Computed values

formula	symmetry	system	experimental value	theory	theoretical min. direct gap [eV]
Zn3P2S8	P-4n2	r2SCAN-optimized structure	band gap = 3.12 eV (optical)	QSGW	4.70